Simulation summary

* MoCoPt₂ intermetallic (Cmcm): DFT-HSE06 magnetic moment 0.82 μB per atom
* ScCu₂O₄ (scandium copper oxide) (I4₁/a): DFT-r2SCAN magnetic moment 0.14 μB per atom
* hexagonal FeGe (P6/mmm), -1.2% uniaxial strain along [1-100]: DFT-PBEsol magnetic moment 0.64 μB per atom; vs experiment: unstrained FeGe (cubic B20, P213): saturation moment per atom = 0.5 μB
* MnAgF₆ (manganese silver fluoride) (R3̄): DFT (LDA) magnetic moment 0.25 μB per atom
* anti-ThCr2Si2-type Gd₂BiO₂, under uniaxial strain of +0.5% in the [001] direction: PBEsol+SOC magnetic moment 2.77 μB per atom
* MnWV₄ intermetallic (F4̄3m): WC magnetic moment 0.29 μB per atom
* FeAgNi (I4mm), on the lattice of FeRhNi: BLYP magnetic moment 1.05 μB per atom
* NaTbO2 (I41/amd), -0.5% biaxial strain in the (001) plane: HISS magnetic moment 1.50 μB per atom
* Cu2PtNi (Pmmm), on the lattice of Ru2PtNi: DFT-r2SCAN magnetic moment 0.23 μB per atom
* MnNi₂SnN (manganese nickel tin nitride) (P4/mmm): DFT-r2SCAN magnetic moment 0.52 μB per atom
* MoGeO2 (C2/m), on the lattice of MoSnO2: DFT-HSE06 magnetic moment 0.00 μB per atom
* PtPdCo₄ intermetallic (F4̄3m): AM05 magnetic moment 1.29 μB per atom